With DFT (PBE), we obtain for neutral S_{P} in hexagonal Nb4C2PS in P-6m2, hexagonal (+2.4% biaxial (0001) strain, 32-atom supercell, elemental reference states) a defect formation energy of -0.13 eV. Calculations on rhombohedral In2CTe in R3m, rhombohedral with DFT-LDA (remark: doubtful) yield a density of states within about 0.2 eV of the Fermi level of 0.018 states/eV per atom. Calculations on orthorhombic TiNiSi2 in Pmmm, orthorhombic with DFT (PBEsol) yield a lattice constant a of 3.500 Å, a lattice constant b of 3.750 Å and a lattice constant c of 3.788 Å. Calculations on a sheet of BiSb5Te9 in Cm (1 layer) with r2SCAN+D3(BJ)-ATM yield an electron affinity of 4.19 eV. With PBE+D3(BJ), we obtain for monoclinic Sb4AsTe4Br in Cm, monoclinic a lattice constant a of 19.90 Å, a lattice constant b of 4.195 Å, a lattice constant c of 7.273 Å, a density of 6.351 g/cm³, a mean distance to the nearest neighbour of 2.915 Å and a β of the conventional cell of 97.09 °. Calculations on the (001) surface of Fe2Mn in I4/mmm (15.9 Å film) with MACE-MPA-0 (machine-learned potential) yield a surface energy of 2.75 J/m2. With HSE06@PBE, we obtain for the (11-20) surface of Zn2SeTe in P3m1 (4.1 Å film) an electron affinity of 2.66 eV. With SevenNet-l3i5 (machine-learned potential), we obtain for trigonal SrBiSbO6 in P312, trigonal a bulk modulus of 78 GPa. Calculations on rhombohedral GeBi2Te4 in R3m, rhombohedral with HSE06 hybrid DFT yield a calculated smallest direct gap of 0.498 eV. Experiment gives GeBi2Te4 (alloy, R-3m) a band gap of 0.18 eV (10 K, photon-energy-dependent ARPES). Calculations on the (100) face of orthorhombic CaSn in Cmcm, orthorhombic (7.2 Å thick film) with PET-MAD-S 1.6 (machine-learned potential) yield a surface energy of 0.98 J/m2. With PBE+D3(BJ), we obtain for monoclinic BiTaSe4 in Cm, monoclinic a density of states within about 0.2 eV of the Fermi level of 0.340 states/eV per atom. With DFT (PBE), we obtain for rhombohedral ferric oxide in R-3c, rhombohedral a density of states within about 0.2 eV of the Fermi level of 0.790 states/eV per atom, a spin polarisation near the Fermi level of -96.96 % and a largest spin moment on one atom of 0.966 μB. Experiment gives Fe2O3 (α, corundum, R-3c) an ordered moment of 5 μB (for Fe).